Compound & Space group & System & Theory & Result & expt. \\
\hline
Al1 B1 P2 & P-4m2 & - & PBEsol+D3 & highest Gamma-point phonon wavenumber of the calculated cell 684.9 cm-1 & - \\
MoO3-II & P21/m & - & r2SCAN+rVV10 & calculated largest eigenvalue gap in the neighborhood of the Fermi level 2.324 eV; calculated electronic gap between occupied and empty levels 2.324 eV & MoO3 (orthorhombic alpha-MoO3, Pnma): band gap = 3.2 eV \\
As4 I3 P3 & - & atomically thin sheet & PBE & length of lattice vector a 3.838 angstrom; b-axis lattice constant 9.008 angstrom; average nearest-neighbor distance 2.541 angstrom; height difference Δz between the highest and lowest atoms 6.126 angstrom; average distance d$_{avg}$ from As to the 3 nearest atoms 2.510 angstrom & - \\
AgInCl4 & C2/m & sheet, 2 layers & PBE+D3(BJ) & average nearest-neighbor distance 2.560 angstrom; height difference Δz between the highest and lowest atoms 8.807 angstrom; average layer spacing d$_{avg}$ 5.792 angstrom & - \\
S1 Se6 Sn4 Te1 & Cm & - & PBE+D3(BJ) & excess enthalpy over a mechanical mixture of C2/m Sn$_2$SSe$_3$ and C2/m Sn$_2$TeSe$_3$ 9.512 meV atom⁻¹ & - \\
RuFe & - & (110) film, about 8 Å thick, with Ni for the outermost Ru & PBE & average nearest-neighbor distance 2.484 angstrom; height difference Δz between the highest and lowest atoms 6.328 angstrom; distance from a substituted site to the nearest host atom in the film 2.408 angstrom & - \\
Mo4S5Se3 & P3m1 & Bi substituting for Se (site 2 of 3), 1 in 9 & LDA & calculated electronic gap between occupied and empty levels 0.000 eV & - \\
Hf2CN & P4/mmm & (110) surface, 4.5 Å film & PBEsol & specific surface energy 2.0 J m⁻² & - \\